Simulation summary

* Li2HfBr6 (space group P-31m, #162): r2SCAN+rVV10 (remark: doubtful) average electron effective mass 2.50 m0
* W2V2S5Te3 (space group P3m1), neutral W vacancy (next to 6 Te), 36-atom cell: r2SCAN+rVV10 DOS within ~0.4 eV of E_F 0.359 states/eV per atom, near-E_F spin polarization 7.10 %, total spin magnetic moment of the cell 6.128 μ_B, largest local spin magnetic moment μ_spin 1.221 μ_B
* NaMnSi2O6 (space group C2/c), Sn substituting for Mn, 1 in 4: HSE06 computed largest spacing between adjacent energy levels near the Fermi level 2.098 eV, computed occupied-unoccupied gap 2.098 eV, total spin magnetic moment of the cell 13 μ_B, largest local spin magnetic moment μ_spin 4.337 μ_B
* Ca3Zn2Ga (space group P-3m1), (11-20) surface, 7.7 Å film: r²SCAN (remark: doubtful: it includes the strain energy of another functional's geometry) surface energy per unit area 0.8 J/m^2
* Au2Ag3Cu2 (space group Cmmm, #65): r²SCAN cell volume per atom 16 Å^3/atom
* Rh2Pt9Au (space group P4/mmm, #123), cobalt-for-rhodium substitution, 1/4 substitution: vdW-DF2 (remark: doubtful) energy of substitution -0.2 eV
* MgLaNi2P2 (space group P-3m1, #164): r2SCAN+rVV10 formation energy -1.0 eV/atom
* Cd2HgZn3Te6 (space group P31m, #157): HSE06 directionally averaged hole effective mass (harmonic mean) 0.246 m0, enthalpy of mixing ΔH_mix from the P3m1 end members CdZnTe2 and HgZnTe2 0.011 meV/atom
* SbSe2 (space group R-3m, #166), 2D sheet, 2-layer-thick film: rVV10 cleaving energy 0.5 J/m^2
* V4Rh (space group C2/m), (001) surface, 7.9 Å film: HISS DOS within ~0.2 eV of E_F 0.633 states/eV per atom
* ScAsTe, thin film exposing the (010) face, ~8 Å thick, indexed on the ordered crystal's axes, outermost As replaced by Sb: LDA workfunction 4.6 eV
* LiCoC4O4 (space group P-43m): HSE06 a-axis length 5.576 Å; vs experimental value: a = 5.542 Å (crystal structure determination)